First-principles data

We ran DFT (PBEsol) on tetragonal SnNaFBr2 (P4/mmm, tetragonal) (remark: doubtful: the gap is so narrow that the bands may be inverted) and found that its mean electron mass is 0.48 electron masses. We ran vdW-DF on θ-tantalum nitride (P-6m2, hexagonal) (+2.4% axial strain in the [1-100] direction) and found that its volume is 11.4 Å³ per atom. When unstrained TaN (P-6m2) is measured, the volume is 10.78 Å³/atom (diffraction). When tetragonal ScTiLa2O6 (P4/mmm, tetragonal) is calculated with revPBE, the density of states within about 0.2 eV of the Fermi level is 0.384 states/eV per atom. When monoclinic V3Nb3S8 (Pm, monoclinic) is calculated with DFT (PBEsol), the energy of formation is -1.19 eV per atom.